At the HSE06 level, neutral La_{Zn} in CaLa₂Zn (space group Immm) (36-atom supercell, elemental reference states) (remark: doubtful: it includes the strain energy of another functional's geometry) shows a formation energy of 1.65 eV. At the HSE06 level, fergusonite LuNbO₄(010) (5.4 Å thick film) shows a mean distance to the nearest neighbour of 1.893 Å, a distance between the film's outermost nuclei of 4.612 Å and a shortest distance between two atoms of 1.831 Å. At the PET-OMat-S (machine-learned potential) level, Co₄Ir₂Ni (space group Imm2) shows a volume of 11.9 Å³/atom. At the PBEsol level, La_{Hf} in HfNi₂Si₂ (space group I4/mmm) (1 out of 5) shows a density of states within about 0.4 eV of the Fermi level of 0.583 states/eV per atom. According to PBEsol, a neutral Zn interstitial in SrMg4AgZn2 (space group R-3m) (32-atom cell) has a density of states within about 0.4 eV of the Fermi level of 0.427 states/eV per atom. According to r2SCAN, Al₂O₇Si₂ (space group C2/m) has a volume of 9.8 Å³/atom. According to LDA, Al₃Ir (space group P6₃/mmc) has a density of states within about 0.4 eV of the Fermi level of 0.226 states/eV per atom. At the HSE06 level, Mn substituting for Al (next to 6 Al and 6 Ti) in TiAl2 (space group I41/amd) (12.5% Mn) shows a density of states within about 0.4 eV of the Fermi level of 0.390 states/eV per atom, a spin polarisation near the Fermi level of -10.75 %, a net spin moment of the cell of 2.455 μB and a largest spin moment on one atom of 3.846 μB. According to AM05, Ti_{In} in AuIn₂ (space group Fm3̄m) (with 25% titanium) has a density of states within about 0.4 eV of the Fermi level of 0.508 states/eV per atom. At the PBEsol level, CuOPU(100) (space group P4/nmm) (5.6 Å thick film) shows a magnetic moment of 0.45 μB/atom. According to r2SCAN, antifluorite Rb2O (space group Fm-3m) has a volume of 25.6 Å³/atom. In experiments on it, the volume is 25.52 Å³/atom (diffraction). According to r2SCAN, S substituting for P (4-fold site) in Sr2MnPt7P3 (space group F222) (1 in 6) has a substitution energy of -0.07 eV. At the HSE06 level, Mo_{Pt} in L12 AgPt₃ (space group Pm3̄m) (1 out of 24) (remark: doubtful) shows a substitution energy of -0.28 eV. According to PET-OMat-S (machine-learned potential), Sn3GeCSi7 (space group Cm) has a transverse speed of sound in a polycrystal of 2.999 km/s and an elastic Debye temperature of 358.0 K. At the PBEsol level, the (100) surface of Ba2CaB2S6 (space group C2/m) (14.9 Å film) shows a surface energy of 0.51 J/m2. According to PBEsol+DMFT, B_{C} (site 2 of 4) in C₇Nb₂Ta₅ (space group R3̄m) (with 14.3% boron) has a largest lasting moment of a d shell in the paramagnet of 0.079 μB and a largest instantaneous moment of a d shell of 1.659 μB.